Crystal	Symmetry	Case	observed	Functional	Result
Cd4HgTe5	R3m	-	-	PBEsol	single-crystal elastic constant C33 67.99 GPa; single-crystal elastic constant C44 12.16 GPa
ilmenite-type ZnSnO3	R-3	B substituting for Zn, 1 in 8	undoped ZnSnO3 (R-3): band gap = 3.7 eV (powder, optical absorption)	PBEsol	calculated width of the largest electronic gap close to EF 1.217 eV; calculated highest occupied to lowest unoccupied eigenvalue gap 0.000 eV
Pt5Cu3Al2	C2/m	-	-	LDA	near-Fermi-level density of states (DOS, window half-width ≈ 0.4 eV) 0.488 states/eV per atom
Sn2GeSeTe2	P3m1	(11-20) facet, 8.5 Å film	-	HSE06@PBE	calculated Eg (direct) 1.016 eV
antiferrodistortive SrTiO3	-	(100) facet, 5.5 Å film	-	PBEsol	surface energy 0.97 J/m²
HfTi2	-	thin film exposing the (100) face, about 7 Å thick ({111} on the underlying cubic axes)	-	PBE	vacuum work function 4.47 eV
GeAs	-	2D sheet	-	PBE	electron affinity (EA) 3.82 eV
TaWGe2Si2	C2/m	(100) facet, 12.3 Å film	-	PBE	vacuum work function 4.24 eV